Simulation summary

Within r2SCAN-L, the Au_La (q = 0) defect in lanthanum copper gold germanide (LaCuAuGe₂) in I4̄m2 (vs. pure elements, 25 atoms/cell) (remark: doubtful: it includes the strain energy of another functional's geometry) is found to have a formation energy of 4.43 eV. The As_Te defect in Ba₂GeTe₂F₂ in P4̄m2 (1/8 substitution) was studied in HSE06 hybrid DFT, where its calculated widest gap near the Fermi level equals 0.430 eV and its calculated gap between filled and empty levels equals 0.000 eV. A (001)-oriented surface of La-Ir compound La₅Ir₂ in C2/c (7.3 Å thin film) was studied in optB88-vdW, where its work function equals 2.27 eV. Within BEEF-vdW, a (110)-oriented surface of Co-Pt compound Co₂Pt in I4/mmm (7.4 Å thin film) is found to have a calculated band gap of 0.00 eV. Within GGA-PBEsol, a (100)-oriented surface of calcium titanium tungsten oxide (CaTi₂WO₈) in C2/m (10.5 Å thin film) is found to have an electron affinity of 5.02 eV. A (100)-oriented surface of cesium silver fluoride (Cs₃AgF₄) in Immm (8.1 Å thin film) was studied in HSE06 hybrid DFT, where its mean distance to the nearest neighbour equals 2.525 Å, its distance between the film's outermost nuclei equals 6.805 Å and its shortest distance between two atoms equals 2.350 Å. Within DSH, the Se_S defect (next to 1 Ag, 3 Ba and 2 Bi) in barium silver bismuth sulfide (Ba₂Ag₅BiS₆) in C2/m (1/18 substitution) is found to have a calculated widest gap near the Fermi level of 2.542 eV and a calculated gap between filled and empty levels of 2.542 eV. Within HISS, a (010)-oriented surface of Ti-Mo compound Ti₄Mo in P2₁/m (8.7 Å thin film) (remark: doubtful: it includes the strain energy of another functional's geometry) is found to have a surface energy of 2.19 J/m². Within r2SCAN meta-GGA, a neutral Mn vacancy in H2MnAsO5 in C2/c (36-atom cell, from the pure elements) (remark: not the ground state; doubtful: it includes the strain energy of another functional's geometry) is found to have a formation energy of 7.71 eV. lanthanum scandium oxide (La₃ScO₆) in Amm2 was studied in HSE06 hybrid DFT, where its formation energy equals -3.54 eV per atom. Within MACE-MPA-0 (machine-learned potential), a (100)-oriented surface of Sc-Ag-Ga compound Sc₂Ag₃Ga₂ in Cmmm (10.3 Å thin film) is found to have a surface energy of 1.07 J/m². Within HSE06 hybrid DFT, the Ir-Co compound IrCo in Pnma is found to have a magnetic moment of 1.56 μB per atom. Ti2Pd in Fmmm was studied in GGA-PBEsol, where its volume equals 15.5 Å³ per atom. In experiments on Ti2Pd (I4/mmm), the volume is 16.00 Å³/atom (diffraction). Within r2SCAN meta-GGA, Hg substituting for Ga (site 1 of 3) in Sr2NiZn3Ga4 in C222 (1 in 12) is found to have a lattice constant a of 6.149 Å, a lattice constant b of 6.140 Å, a lattice constant c of 10.49 Å, a mean distance from the doped site to its 4 nearest neighbours of 2.704 Å and a change in volume per atom of 1.270 %. Within r2SCAN+D3(BJ), a (100)-oriented surface of ruthenium niobium oxide (RuNbO₄) in P4̄2₁m (9.6 Å thin film) is found to have a surface energy of 1.72 J/m². the Mn-Pd-Ag-Au compound Mn₂Pd₃AgAu₅ in Cm was studied in r2SCAN meta-GGA, where its calculated band gap equals 0.00 eV.